Computed values

r²SCAN+rVV10 run on orthorhombic TcB3O8 in #33 finished: calculated electronic band gap = 2.79 eV
HSE run on β-zinc oxalate finished: calculated electronic band gap = 5.18 eV
r²SCAN run on orthorhombic Ca8As2S5 in #36 finished: calculated electronic band gap = 1.09 eV
r²SCAN+rVV10 run on CsTa(PO4)2 in P-3 finished: calculated electronic band gap = 4.23 eV
HSE run on triclinic Hf7O13(TeO3) in #1 finished: calculated electronic band gap = 4.82 eV
r²SCAN+U run on monoclinic GaIrV2O8 in #12 finished: calculated electronic band gap = 1.52 eV
HSE run on tetragonal ordered Mg0.875Cd0.125O in #123 finished: calculated electronic band gap = 3.36 eV
r²SCAN run on Mg4TeSe3 in P-6m2 finished: calculated electronic band gap = 1.70 eV
HSE run on rhombohedral CsDySe2 in #166 (remark: 4f levels left out) finished: calculated electronic band gap = 2.56 eV
r²SCAN run on WMo2GeSi5 in Cmmm finished: calculated electronic band gap = 0.00 eV
r²SCAN run on Zr6Ta2C7 in Fm-3m finished: calculated electronic band gap = 0.00 eV
HSE run on triclinic SrMo2O7 in #2 finished: calculated electronic band gap = 3.70 eV
HSE run on monoclinic Ca8Gd15AuO32 in #12 finished: calculated electronic band gap = 3.19 eV
DD-RSH-CAM with spin-orbit coupling run on monoclinic HfSn3O8 in #3 finished: calculated electronic band gap = 5.40 eV
HSE run on tetragonal KGaGe4Se10 in #82 finished: calculated electronic band gap = 2.65 eV
r²SCAN run on triclinic Pt15RuAsS15 in #1 finished: calculated electronic band gap = 0.36 eV
DD-r²SCANH with spin-orbit coupling run on cubic Ba2ZrTiO6 in #225 finished: calculated electronic band gap = 4.48 eV [lab value: Ba2ZrTiO6 (alloy, Pm-3m): band gap 3.3 eV (diffuse reflectance)]
r²SCAN run on SrLaN3 in Cmcm finished: calculated electronic band gap = 0.30 eV
r²SCAN run on cubic Sc6Zr2C7 in #225 finished: calculated electronic band gap = 0.00 eV
DD-RSH-CAM with spin-orbit coupling run on BeGaAlGeN4 in I-4 finished: calculated electronic band gap = 5.18 eV
HSE run on Sn2GeO6 in P-421m finished: calculated electronic band gap = 2.79 eV
HSE run on triclinic Zn11Fe4PtI32 in #1 finished: calculated electronic band gap = 2.24 eV
HSE06+D3 run on orthorhombic CsCuZn2Al2Te6 in #20 finished: calculated electronic band gap = 1.56 eV
DD-RSH-CAM with spin-orbit coupling run on monoclinic YSc2Ge6SbTe12 in #12 finished: calculated electronic band gap = 0.98 eV
DD-RSH-CAM with spin-orbit coupling run on NaMgAl13Te20 in P1 finished: calculated electronic band gap = 2.37 eV
HSE run on monoclinic ordered Ge0.5Si0.5O2 in #4 finished: calculated electronic band gap = 6.23 eV
r²SCAN+rVV10 run on monoclinic RbKSbOF5 in #8 finished: calculated electronic band gap = 3.83 eV
HSE run on tetragonal Li3NbS4 in #141 finished: calculated electronic band gap = 2.00 eV
HSE run on trigonal Nd6O7Se2 in #164 (remark: 4f levels left out) finished: calculated electronic band gap = 3.11 eV
HSE run on trigonal Na6TlTe2 in #156 finished: calculated electronic band gap = 0.29 eV
HSE run on orthorhombic CrTa2O8 in #62 finished: calculated electronic band gap = 2.77 eV
HSE run on monoclinic Nd2GeO5 in #14 (remark: 4f levels left out) finished: calculated electronic band gap = 5.68 eV